DFT results

MgZnHg4Te6 (#8); PET-OMat-S+D3(BJ) (machine-learned potential); shear modulus (Hill average): 13.97 GPa; Young's modulus (Hill average): 37.50 GPa; Poisson's ratio (Hill average): 0.343; longitudinal speed of sound in a polycrystal: 2.917 km/s; transverse speed of sound in a polycrystal: 1.428 km/s; elastic Debye temperature: 148.1 K
Mn6BSi2 (#189), spin-polarized, FM; r²SCAN; lattice constant a: 6.378 Å; lattice constant c: 3.063 Å; density: 6.105 g/cm³; mean distance to the nearest neighbour: 2.342 Å
CrBO4 (I-4); BLYP; volume: 13.8 Å³/atom
FeS (#187); LDA (remark: not the ground state); volume: 12.1 Å³/atom; vs expt.: FeS (P-62c): volume = 15.11 Å³/atom (diffraction)
monoclinic GeAs (C2/m); r2SCAN+rVV10; lattice constant a: 15.89 Å; lattice constant b: 3.791 Å; lattice constant c: 9.590 Å; density: 5.213 g/cm³; mean distance to the nearest neighbour: 2.451 Å; β of the conventional cell: 102.5 °; vs expt.: density = 5.37 g/cm³ (SiAs type, directly measured density)
PbAg2GeO4 (#23), at 12 GPa; SCAN; hole mass (harmonic mean over directions): 0.798 m_e
Nb3NiO8 (#8); r²SCAN; density of states within about 0.4 eV of the Fermi level: 0.206 states/eV per atom; spin polarisation near the Fermi level: -6.76 %; largest spin moment on one atom: 1.667 μB
H4MnAs3NS6 (#146); HSE06; largest spin moment on one atom: 4.554 μB